Computed values

GGA-PBE run on rhombohedral In3AlSb3As (space group R3m) finished: calculated density = 5.101 g/cc, mean nearest-neighbour distance = 2.678 Å, lattice parameter a = 9.088 Å, lattice parameter c = 11.08 Å, average distance from the Sb site to its 4 nearest neighbors = 2.814 Å
GGA-PBEsol run on tetragonal BaFe2SnO6 (space group P4/mmm) finished: calculated density = 6.863 g/cc, mean nearest-neighbour distance = 2.055 Å, lattice parameter a = 3.843 Å, lattice parameter c = 7.599 Å, average distance from the Sn site to its 12 nearest neighbors = 2.651 Å
GGA-PBEsol run on tetragonal Hf5WN6 (space group P4/mmm) finished: calculated density = 14.47 g/cc, mean nearest-neighbour distance = 2.208 Å, lattice parameter a = 3.151 Å, lattice parameter c = 13.41 Å, average distance from the W site to its 6 nearest neighbors = 2.227 Å
GGA-PBEsol run on orthorhombic ordered Ge0.5Si0.5O2 (space group Cmmm) finished: calculated density = 5.239 g/cc, mean nearest-neighbour distance = 1.815 Å, lattice parameter a = 6.084 Å, cell parameter along the b axis = 6.140 Å, lattice parameter c = 2.795 Å, average distance from the Ge site to its 6 nearest neighbors = 1.886 Å
GGA-PBE run on EuRh2As2 (space group I4/mmm) finished: calculated density = 8.803 g/cc, mean nearest-neighbour distance = 2.625 Å, lattice parameter a = 4.063 Å, lattice parameter c = 11.60 Å, average distance from the Rh site to its 4 nearest neighbors = 2.472 Å [observed: a = 4.067, c = 11.319 Å (single crystal, single-crystal X-ray diffraction)]
GGA-PBE run on trigonal CoPtAsI (space group P3m1) finished: calculated density = 9.610 g/cc, mean nearest-neighbour distance = 2.536 Å, lattice parameter a = 3.721 Å, average distance from the Co site to its 7 nearest neighbors = 2.585 Å
LDA run on cubic GdRu2 (space group Fd-3m), biaxially strained by -1.2% in the (001) plane finished: calculated density = 11.76 g/cc, mean nearest-neighbour distance = 2.742 Å, shortest Gd–X distance (X in the first shell) = 3.046 Å, distance from Gd to its farthest first-shell neighbor = 3.207 Å, (001) out-of-plane strain = 2.070 %
r²SCAN run on monoclinic V2NbCN2 (space group Pm) finished: calculated density = 6.306 g/cc, mean nearest-neighbour distance = 1.966 Å, lattice parameter a = 4.998 Å, cell parameter along the b axis = 2.805 Å, lattice parameter c = 5.069 Å, ∠(a, c) of the conventional cell = 119.5 deg
GGA-PBE run on tetragonal HfTaC2 (space group P4/mmm) finished: calculated density = 13.42 g/cc, mean nearest-neighbour distance = 2.277 Å, lattice parameter a = 3.228 Å, lattice parameter c = 4.553 Å, average distance from the Hf site to its 6 nearest neighbors = 2.280 Å [observed: Ta0.5Hf0.5C (alloy, rock salt, Fm-3m): density 13.6 g/cm³ (X-ray diffraction)]
GGA-PBEsol run on SrBaPb2S6 (space group I-42m) finished: calculated density = 4.945 g/cc, mean nearest-neighbour distance = 2.602 Å, lattice parameter a = 6.929 Å, lattice parameter c = 11.63 Å, average distance from the Ba site to its 4 nearest neighbors = 3.178 Å
r²SCAN run on rhombohedral ordered Ca0.2Sr0.8 (space group R-3m) finished: calculated density = 2.402 g/cc, mean nearest-neighbour distance = 4.173 Å, lattice parameter a = 4.250 Å, lattice parameter c = 51.78 Å, average distance from the Ca site to its 12 nearest neighbors = 4.186 Å
GGA-PBEsol run on tetragonal SnZrO3 (space group P4mm) finished: calculated density = 6.021 g/cc, mean nearest-neighbour distance = 2.093 Å, lattice parameter a = 4.061 Å, lattice parameter c = 4.314 Å, shortest Sn–X distance (X any atom) = 2.430 Å
GGA-PBEsol run on monoclinic TaNb3As2N2 (space group Cm) finished: calculated density = 9.554 g/cc, mean nearest-neighbour distance = 2.338 Å, lattice parameter a = 11.75 Å, cell parameter along the b axis = 3.050 Å, lattice parameter c = 6.427 Å, ∠(a, c) of the conventional cell = 105.9 deg
r²SCAN run on In5NAs4 (space group R3m) finished: calculated density = 5.720 g/cc, mean nearest-neighbour distance = 2.498 Å, lattice parameter a = 4.173 Å, lattice parameter c = 51.27 Å, average distance from the N site to its 4 nearest neighbors = 2.387 Å
GGA-PBEsol run on trigonal Sn3TeSe5 (space group P31m) finished: calculated density = 6.045 g/cc, mean nearest-neighbour distance = 2.731 Å, lattice parameter a = 6.705 Å, lattice parameter c = 6.199 Å, average distance from the Sn site to its 6 nearest neighbors = 2.759 Å
GGA-PBEsol run on Co2FeGa (space group Fm-3m) finished: calculated density = 9.029 g/cc, mean nearest-neighbour distance = 2.441 Å, lattice parameter a = 5.637 Å, average distance from the Fe site to its 8 nearest neighbors = 2.441 Å [observed: a = 5.737 Å (298 K)]